PBE0 predicts that Al$_{4}$NP$_{3}$ (#8) has a volume of 17.4 Å³/atom.
r²SCAN gives Ti$_{3}$Zn (#194) a volume of 16.1 Å³/atom.
r²SCAN+rVV10 gives Ca$_{2}$PdNiZn (#44) a volume of 19.8 Å³/atom.
r²SCAN predicts that TeO3 (R-3c) (-3% biaxial strain in the (11-20) plane) has a volume of 11.0 Å³/atom. When unstrained TeO3 (R-3c) is measured, the volume is 11.27 Å³/atom (diffraction).
rev-vdW-DF2 gives ZnIn$_{4}$P$_{4}$S (#160) a volume of 25.3 Å³/atom.
OFR2 predicts that HfZr3C4 (Pm-3m) has a volume of 12.8 Å³/atom.
r²SCAN predicts that BaMg$_{3}$ (#194) has a volume of 34.2 Å³/atom.
PBEsol predicts that Sn2GePb7 (R3m) has a volume of 37.9 Å³/atom.
HSE06 predicts that ordered Hf$_{0.5}$Zr$_{0.5}$TiAs (#107) (under 2.5 GPa) has a volume of 17.1 Å³/atom.
rVV10 predicts that MgTaVO$_{2}$F$_{8}$ (#8) has a volume of 15.0 Å³/atom.
HISS predicts that Zr$_{4}$HfGa (#123) has a volume of 22.1 Å³/atom.
SCAN predicts that MgCuAl (#107) has a volume of 15.5 Å³/atom.
PBEsol gives AlIn$_{5}$SbAs$_{5}$ (#1) a volume of 28.7 Å³/atom.
r²SCAN+D3(BJ) gives ordered In$_{0.2}$Ga$_{0.4}$Al$_{0.4}$P$_{0.6}$Sb$_{0.4}$ (#8) a volume of 24.1 Å³/atom.
r²SCAN predicts that Ba$_{3}$La$_{4}$O$_{9}$ (#155) has a volume of 19.8 Å³/atom.
optB88-vdW predicts that ordered Ba$_{2}$Sn$_{0.5}$Ge$_{0.5}$Se$_{0.5}$S$_{3.5}$ (#1) has a volume of 29.9 Å³/atom.
PBEsol gives InGa2AlP4 (P-4m2) (+1% biaxial strain in the (001) plane) a volume of 21.6 Å³/atom.
r²SCAN gives ZnNi$_{2}$Si$_{2}$ (#139) a volume of 13.3 Å³/atom.
PBEsol gives Pt$_{4}$Rh$_{6}$LiAu (#139) a volume of 14.2 Å³/atom.
LDA predicts that Ba$_{2}$HgGe (#225) has a volume of 31.4 Å³/atom.
optB88-vdW predicts that Pd$_{5}$AgS (#123) has a volume of 16.1 Å³/atom.
MACE-MPA-0 (machine-learned potential) predicts that ordered Cd$_{0.5}$Mg$_{0.5}$S$_{0.5}$Se$_{0.5}$ (#160) has a volume of 26.7 Å³/atom.
HSE06 predicts that MnFe$_{2}$Pt (#139) (remark: not the ground state) has a volume of 14.4 Å³/atom.
r²SCAN+D3(BJ)-ATM predicts that α-RbN$_{3}$ (#140) has a volume of 18.3 Å³/atom.
MACE-MPA-0 (machine-learned potential) gives CaCdBi$_{2}$S$_{4}$Br$_{2}$ (#12) a volume of 27.2 Å³/atom.
PBEsol predicts that AgLiHgSiS$_{4}$ (#82) has a volume of 20.9 Å³/atom.
r²SCAN predicts that Ga4NSbPAs (I-4) has a volume of 19.9 Å³/atom.
r²SCAN gives CsLiMgO$_{2}$ (#12) a volume of 15.3 Å³/atom.
rVV10 gives ZrSnS$_{2}$Te$_{2}$ (#156) (ε_[11-20] = +0.75%, uniaxial) a volume of 28.1 Å³/atom.
SCAN+rVV10 predicts that ScAl$_{4}$AgSe$_{8}$ (#160) has a volume of 22.3 Å³/atom.
PBEsol predicts that SrZnAsF (#129) has a volume of 18.6 Å³/atom.
GAM predicts that LaIrCu (#187) (remark: doubtful: it relaxed to a cell whose proportions differ from the given one's by over 8%) has a volume of 21.7 Å³/atom.